With r2SCAN, we obtain for FeTi2V3 in R-3m a mean atomic volume of 14 Å³ per atom.

With r2SCAN, we obtain for Al2CuLi4Zn in Cmmm a mean atomic volume of 15 Å³ per atom.

With r2SCAN+SOC, we obtain for geikielite (magnesium metatitanate) a mean atomic volume of 10 Å³ per atom. Measurements on it find a volume of 10.26 Å³/atom (diffraction).

With HISS+SOC, we obtain for HfTiV4 in F-43m a mean atomic volume of 15 Å³ per atom.

With LDA, we obtain for BiIn2O8Sb in Immm a mean atomic volume of 13 Å³ per atom.

With PET-MAD-S 1.6 (machine-learned potential), we obtain for GeSi in P21 (under uniaxial strain of -1% in the [100] direction) a mean atomic volume of 19 Å³ per atom.

Calculations on AlGePSr2 in P21/m with r2SCAN yield a mean atomic volume of 27 Å³ per atom.

Calculations on Zr2Ag2GaAl in P-6m2 with MACE-MPA-0 (machine-learned potential) yield a mean atomic volume of 19 Å³ per atom.

With PET-OMAD-S (machine-learned potential), we obtain for BiGaO3 in Pcca (under uniaxial strain of +1.2% in the [001] direction) a mean atomic volume of 14 Å³ per atom.

With SCAN+rVV10, we obtain for Se6SnTaZr in P3m1 a mean atomic volume of 25 Å³ per atom.

Calculations on Fe2AuC in C2/m with PBEsol yield a mean atomic volume of 11 Å³ per atom.

Calculations on Co2Ir3Ti3 in P-62m (under uniaxial strain of -2.4% in the [0001] direction) with HISS yield a mean atomic volume of 13 Å³ per atom.

With r2SCAN, we obtain for SrSnF6 in Fm-3m a mean atomic volume of 21 Å³ per atom.

With optB86b-vdW, we obtain for GeMgPdSnSr in C2221 a mean atomic volume of 23 Å³ per atom.

Calculations on Ag2CdGeSe2Te2 in Fmm2 with PET-MAD-S 1.6 (machine-learned potential) yield a mean atomic volume of 29 Å³ per atom.

Calculations on C4GeNbSi4 in Cm with PET-OMat-S (machine-learned potential) yield a mean atomic volume of 13 Å³ per atom.